First-principles data

According to MACE-MPA-0+D3(BJ) (machine-learned potential), YSc4N5 (R-3m) has an elastic constant C44 of 160.9 GPa. At the r2SCAN+rVV10 level, MoReTe4 (P-6m2) shows a density of states within about 0.2 eV of the Fermi level of 0.629 states/eV per atom. According to DFT (PBEsol), lithium iron nitride (Ibam) (uniaxial strain ε = -1.2% along [010]) has a density of states within about 0.4 eV of the Fermi level of 0.382 states/eV per atom, a spin polarisation near the Fermi level of -28.76 %, a largest spin moment on one atom of 0.531 μB, an energy relative to the unstrained cell of 1.164 meV/atom and a uniaxial stress, positive in tension of -2.971 GPa. According to DFT (r2SCAN), ottemannite tin sesquisulfide ((010) biaxial strain, ε = +1%) (remark: doubtful) has a mean electron effective mass of 0.77 electron masses. According to rev-vdW-DF2, W2V2SeTe7 (Pm) has a density of 8.254 g/cm³, a mean distance to the nearest neighbour of 2.667 Å, a lattice constant a of 6.340 Å, a lattice constant b of 3.463 Å, a lattice constant c of 13.22 Å and a β of the conventional cell of 92.03 °. At the DFT (PBEsol) level, CaCdPb (P-62m) (+1% uniaxial strain along [1-100]) shows a mean transverse strain of -0.297 %. At the r2SCAN+rVV10 level, Sc2GaAlN4 (Cm) ((001) biaxial strain, ε = -3%) shows a theoretical band gap of 1.5 eV. At the DFT (r2SCAN) level, pyrochlore yttrium hafnate (uniaxial strain ε = +1% along [001]) shows a volume of 13 Å³ per atom. At the DFT (r2SCAN) level, YbGeP2 (P3m1) (constrained to the EuGeP2 lattice) (remark: doubtful) shows a density of states within about 0.2 eV of the Fermi level of 0.185 states/eV per atom. According to DFT (PBEsol), Mg2CdZnS4 (Pm) has a lowest optical phonon at the zone centre (negative if imaginary) of 52.42 cm⁻¹. At the GFN1-xTB (tight binding) level, In4AlGa3N7P (Pm) shows a volume of 16 Å³ per atom. According to HSE06@PBE, gallium nitride (constrained to the AlN lattice) has a theoretical band gap of 3.7 eV. Experimentally, unstrained GaN (P63mc) has a band gap of 3.45 eV (298 K, direct). At the DFT (PBEsol) level, WMoO4 (Cmmm) (pressure: 8 GPa) shows a lattice constant a of 6.906 Å, a lattice constant c of 2.659 Å, a density of 8.975 g/cm³, a mean distance to the nearest neighbour of 1.942 Å and a mean distance from the Mo site to its 6 nearest neighbours of 2.000 Å. According to HSE06@PBE, MoSSe (P-3m1) has a theoretical band gap of 1.0 eV. When MoSSe (Janus 1H monolayer, P3m1) is measured, the optical gap is 1.75 eV (monolayer, 77 K, photoluminescence). At the DFT (PBEsol) level, InB2N2P (P3m1) (remark: doubtful: the cell is unstable against strain in DFT) shows an elastic constant C11 of 89.38 GPa, an elastic constant C12 of 279.9 GPa, an elastic constant C13 of 102.2 GPa, an elastic constant C33 of 446.8 GPa and an elastic constant C44 of 74.26 GPa. According to DFT (r2SCAN), sodium tungstate (Fd-3m) (uniaxial strain ε = -4.5% along [111]) has a volume of 13 Å³ per atom. Measurements on unstrained Na2WO4 (Fd-3m) find a volume of 13.59 Å³/atom (298 K, diffraction). At the DFT (PBEsol) level, Ta3Nb3CN2 (P3m1) shows a volume of 13 Å³ per atom. At the optB88-vdW level, BaBrI (P3m1) shows an elastic constant C33 of 11.77 GPa and an elastic constant C44 of 5.97 GPa. According to RPBE, AgCuSn2 (Pnnm) has a volume of 22 Å³ per atom. According to DFT (r2SCAN), VCoSi (F-43m) (-1% biaxial strain in the (001) plane) (remark: doubtful) has a hole mass (harmonic mean over directions) of 0.699 m_e. At the DFT (PBE) level, CdMnO2 (R3m) (remark: not the ground state) shows a volume of 15 Å³ per atom. According to DFT (PBE), RbCuMnS2 (I-4m2) has a largest spin moment on one atom of 4.119 μB. According to DFT (PBEsol), K2As2SnS6 (P-3) (uniaxial strain ε = -0.75% along [11-20]) has a lattice constant a of 6.665 Å, a lattice constant c of 7.225 Å, a density of 3.238 g/cm³, a mean distance to the nearest neighbour of 2.463 Å, a shortest distance from S to its first shell of neighbours of 2.278 Å and a longest distance from S to its first shell of neighbours of 2.569 Å. In experiments on unstrained K2As2SnS6 (P-3), a = 6.717, c = 7.204 Å (single crystal, single-crystal X-ray diffraction). In experiments on unstrained K2As2SnS6 (phase not stated), the density is 3.18 g/cm³ (calculated from X-ray cell). At the DFT (PBEsol) level, YBiH2O4 (Pm) shows a volume of 12 Å³ per atom.